Q: What does GW (G0W0 from HSE06) give for a chromium substitutional on lead in litharge (PbO) (1/16 substitution)?
A: The calculated largest eigenvalue gap in the neighborhood of the Fermi level is 1.362 eV and the calculated occupied-unoccupied gap is 1.362 eV.
When undoped PbO (tetragonal, P4/nmm) is measured, the band gap is 1.9 eV (indirect).

Q: What does GW (G0W0 from r2SCAN) give for kesterite SnZnCu2S4?
A: The calculated largest eigenvalue gap in the neighborhood of the Fermi level is 0.605 eV and the calculated occupied-unoccupied gap is 0.605 eV.

Q: What does DFT-HSE06 give for a platinum substitutional on silicon in cubic CaSiO3 perovskite (1/8 substitution)?
A: The calculated largest eigenvalue gap in the neighborhood of the Fermi level is 4.116 eV and the calculated occupied-unoccupied gap is 4.116 eV.

Q: What does DFT-PBEsol give for Au substituting for Ge in pyrite-type GeN2 (space group Pa-3) (1 in 8)?
A: The calculated largest eigenvalue gap in the neighborhood of the Fermi level is 0.854 eV and the calculated occupied-unoccupied gap is 0.000 eV.

Q: What does HISS give for a sulfur substitutional on oxygen (next to 1 Si) in tetragonal Ba3SiO5 (space group I4/mcm) (1/20 substitution)?
A: The calculated largest eigenvalue gap in the neighborhood of the Fermi level is 5.623 eV and the calculated occupied-unoccupied gap is 5.623 eV.

Q: What does r2SCAN0 give for Ga3AlSe4 (space group P3m1)?
A: The calculated largest eigenvalue gap in the neighborhood of the Fermi level is 2.523 eV and the calculated occupied-unoccupied gap is 2.523 eV.

Q: What does DD-RSH-CAM+SOC give for monoclinic Zn3HgCd2S6 (space group Pm)?
A: The calculated largest eigenvalue gap in the neighborhood of the Fermi level is 2.450 eV and the calculated occupied-unoccupied gap is 2.450 eV.

Q: What does DFT-r2SCAN give for Si substituting for As in Al6N5As (space group R3) (1 in 4)?
A: The calculated largest eigenvalue gap in the neighborhood of the Fermi level is 1.702 eV and the calculated occupied-unoccupied gap is 0.657 eV.

Task: estimate the r2SCAN+rVV10 result for a neutral Te vacancy (site 2 of 3) in Mo4Se5Te3 (space group Pm) (24-atom cell).
Answer: calculated largest eigenvalue gap in the neighborhood of the Fermi level 0.274 eV and calculated occupied-unoccupied gap 0.274 eV

Task: estimate the DFT-HSE06 result for corundum-type In2O3 (space group R-3c).
Answer: calculated largest eigenvalue gap in the neighborhood of the Fermi level 2.779 eV and calculated occupied-unoccupied gap 2.779 eV
In experiments on it, the optical gap is 3.7 eV (corundum (α)).

Task: estimate the DFT-PBEsol result for a gallium substitutional on silicon in monoclinic ordered Ge0.8Si0.2 (space group C2/m) (Ga doping level: 16.7%).
Answer: calculated largest eigenvalue gap in the neighborhood of the Fermi level 0.215 eV and calculated occupied-unoccupied gap 0.000 eV
Measurements on undoped Ge0.8Si0.2 (alloy, Fd-3m) find a band gap of 0.86 eV (single crystal).

Task: estimate the mBEEF result for S substituting for F (site 1 of 2) in Ba2CdSe2F2 (space group P-4m2) (1 in 8).
Answer: calculated largest eigenvalue gap in the neighborhood of the Fermi level 2.142 eV and calculated occupied-unoccupied gap 0.000 eV

Q: What does DFT-HSE06 give for a neutral oxygen vacancy (next to 1 Mg and 5 Zn) in orthorhombic ordered Mg0.25Zn0.75O (space group Cmmm) (32-atom supercell)?
A: The calculated largest eigenvalue gap in the neighborhood of the Fermi level is 2.180 eV and the calculated occupied-unoccupied gap is 2.180 eV.
In experiments on Mg0.25Zn0.75O (alloy, P63mc), the band gap is 3.83 eV (film, optical absorption).

Task: estimate the HSE06+SOC result for an arsenic substitutional on selenium (site 2 of 7) in monoclinic GeGa4Se7 (space group Pc) (1/28 substitution).
Answer: calculated largest eigenvalue gap in the neighborhood of the Fermi level 1.401 eV, calculated occupied-unoccupied gap 0.935 eV, net spin magnetic moment per cell 0.984 μB, max. atomic spin moment ms 0.334 μB and maximum absolute site-resolved orbital moment m_orb 0.002 μB

Q: What does HSE06+D3(BJ) give for a neutral selenium vacancy (site 4 of 5) in triclinic ordered Sn0.6Ge0.4Se2 (space group P-1) (30-atom supercell)?
A: The calculated largest eigenvalue gap in the neighborhood of the Fermi level is 0.497 eV and the calculated occupied-unoccupied gap is 0.000 eV.

Task: estimate the DFT-HSE06 result for an arsenic substitutional on phosphorus in orthorhombic BiMg2PO6 (space group Cmcm) (1/4 substitution).
Answer: calculated largest eigenvalue gap in the neighborhood of the Fermi level 5.027 eV and calculated occupied-unoccupied gap 5.027 eV

Task: estimate the DD-RSH-CAM result for Ti substituting for Mg in Mg2GeO4 (space group I41/amd) (1 in 8) (remark: doubtful: the moment doesn't fit the electron count, so bands are partly filled on this k-mesh).
Answer: calculated largest eigenvalue gap in the neighborhood of the Fermi level 2.768 eV, calculated occupied-unoccupied gap 0.000 eV, net spin magnetic moment per cell 1.5 μB and max. atomic spin moment ms 1.234 μB
As measured, Mg2GeO4 (spinel, Fd-3m) has an optical gap of 5.1 eV (film, spectroscopic ellipsometry).

Q: What does DFT-PBEsol give for a neutral oxygen vacancy (next to 1 Ag, 1 Pt and 2 Sc) in orthorhombic PtAgScO4 (space group Imma) (28-atom supercell)?
A: The calculated largest eigenvalue gap in the neighborhood of the Fermi level is 0.864 eV and the calculated occupied-unoccupied gap is 0.864 eV.

Task: estimate the DFT-HSE06 result for a neutral tellurium antisite on the selenium site in orthorhombic ordered PbSe0.5Te0.5 (space group Pmmn) (32-atom supercell).
Answer: calculated largest eigenvalue gap in the neighborhood of the Fermi level 0.377 eV and calculated occupied-unoccupied gap 0.377 eV
In the lab, undoped PbSe0.5Te0.5 (alloy, Fm-3m) shows a band gap of 0.3 eV (300 K, optical gap).

Task: estimate the DFT-HSE06 result for monoclinic Zn2MgS2Se (space group Cm).
Answer: calculated largest eigenvalue gap in the neighborhood of the Fermi level 3.244 eV and calculated occupied-unoccupied gap 3.244 eV

Task: estimate the HISS result for La3MoO6 (space group R-3) (remark: not the ground state).
Answer: calculated largest eigenvalue gap in the neighborhood of the Fermi level 3.400 eV, calculated occupied-unoccupied gap 3.400 eV and max. atomic spin moment ms 2.099 μB

Task: estimate the DFT-r2SCAN result for a neutral selenium vacancy in orthorhombic PdK2Se2 (space group Immm) (35-atom supercell).
Answer: calculated largest eigenvalue gap in the neighborhood of the Fermi level 0.690 eV and calculated occupied-unoccupied gap 0.690 eV

Q: What does r2SCAN+D3(BJ) give for a phosphorus substitutional on tellurium in skippenite (Bi2Se2Te) (space group R-3m) (1/7 substitution)?
A: The calculated largest eigenvalue gap in the neighborhood of the Fermi level is 0.979 eV and the calculated occupied-unoccupied gap is 0.000 eV.
When undoped Bi2Se2Te (alloy, R-3m) is measured, the band gap is 0.25 eV (ARPES at 10-80 K).

Task: estimate the DFT-r2SCAN result for a phosphorus substitutional on nitrogen (site 2 of 2) in orthorhombic MgGeN2 (1/16 substitution).
Answer: calculated largest eigenvalue gap in the neighborhood of the Fermi level 2.698 eV and calculated occupied-unoccupied gap 2.698 eV
In experiments on MgGeN2 (Pna21), the band gap is 4.28 eV (film, optical transmittance).